Within r2SCAN, of the electrons alone, at long wavelengths, CuC4N3 (Fdd2, orthorhombic) is found to have a refractive index of 1.686 and a birefringence of 0.461.

pyrite-type ZnS2 was studied in r2SCAN, of the electrons alone, where its refractive index equals 2.746 and its birefringence equals 0.000.

NbLi3O4 (I-42m, tetragonal) was studied in r2SCAN, of the electrons alone, at long wavelengths, where its refractive index equals 1.746 and its birefringence equals 0.012.

TiZnHo2O6 (P2_1/c, monoclinic) was studied in r2SCAN, of the electrons alone, at long wavelengths, where its refractive index equals 2.201 and its birefringence equals 0.062.

V2ZrO7 (R-3, rhombohedral) was studied in r2SCAN, of the electrons alone, at long wavelengths, where its refractive index equals 1.891 and its birefringence equals 0.036.

Within r2SCAN, of the electrons alone, KAuTe (Pmma) is found to have a refractive index of 2.273.

When ScBO3 (R-3c) is measured, the refractive index is 1.872 (at 589 nm, greatest principal value, handbook value in mineralogists' notation). Within r2SCAN, of the electrons alone, at long wavelengths, calcite-type ScBO3 (R-3c, rhombohedral) is found to have a refractive index of 1.904 and a birefringence of 0.083.

Within r2SCAN, of the electrons alone, at long wavelengths, Cs2SiP2 (Ibam, orthorhombic) is found to have a refractive index of 2.283 and a birefringence of 0.442.

Mo4HfNa4O16 (I4_1/a, tetragonal) was studied in r2SCAN, of the electrons alone, at long wavelengths, where its refractive index equals 1.808 and its birefringence equals 0.013.

Within r2SCAN, of the electrons alone, at long wavelengths, ScLiS2 (P-3m1, trigonal) is found to have a refractive index of 2.504 and a birefringence of 0.332.

Within PBEsol, of the electrons alone, at long wavelengths, Sc2Se3 (R-3, rhombohedral) is found to have a refractive index of 3.216 and a birefringence of 0.110.

BAsO3 (R3c, rhombohedral) was studied in r2SCAN, of the electrons alone, at long wavelengths, where its refractive index equals 1.729 and its birefringence equals 0.220.

Within r2SCAN, of the electrons alone, at long wavelengths, PtK2Se2 (Immm, orthorhombic) is found to have a refractive index of 2.346 and a birefringence of 0.956.

Within r2SCAN, of the electrons alone, at long wavelengths, TaSmO4 (P2_1/c, monoclinic) is found to have a refractive index of 2.155 and a birefringence of 0.052.

AlGaRb2F6 (Fm-3m, cubic) was studied in r2SCAN, of the electrons alone, at long wavelengths, where its refractive index equals 1.549 and its birefringence equals 0.000.

Within r2SCAN, of the electrons alone, at long wavelengths, Sr(SCN)2 (C2/c) is found to have a refractive index of 1.801 and a birefringence of 0.302.

KZnAs (P63/mmc) was studied in r2SCAN, of the electrons alone, where its refractive index equals 2.891 and its birefringence equals 1.157.

Within r2SCAN, of the electrons alone, at long wavelengths, ScY3O6 (Ia-3, cubic) is found to have a refractive index of 1.971 and a birefringence of 0.000.

ZrLi2S3 (Immm, orthorhombic) was studied in r2SCAN, of the electrons alone, at long wavelengths, where its refractive index equals 2.681 and its birefringence equals 0.472.

AcOBr (P4/nmm, tetragonal) was studied in PBEsol, of the electrons alone, at long wavelengths, where its refractive index equals 2.136 and its birefringence equals 0.029.

In the lab, FeBiO3 (R3c) shows a size of the birefringence of 0.34 (at 550 nm, optically negative, 297 K, retardation measured on an oblique cut). In the lab, FeBiO3 (R3c) shows a refractive index of 2.91 (at 1550 nm, 298 K, polycrystalline film, graded-index model, spectroscopic ellipsometry). Within PBE+U, of the electrons alone, R-phase FeBiO3 is found to have a refractive index of 2.837 and a birefringence of 0.184.

Within r2SCAN, of the electrons alone, at long wavelengths, SnPtSe (P2_13, cubic) is found to have a refractive index of 4.673 and a birefringence of 0.000.

Within r2SCAN, of the electrons alone, at long wavelengths, Ca3B2N4 (Pm-3m, cubic) is found to have a refractive index of 2.014 and a birefringence of 0.000.

As measured, NaBF4 (ferruccite) has a refractive index of 1.3012 (at 589 nm, orthorhombic). Within r2SCAN, of the electrons alone, at long wavelengths, NaBF4 (I-42m) is found to have a refractive index of 1.328 and a birefringence of 0.007.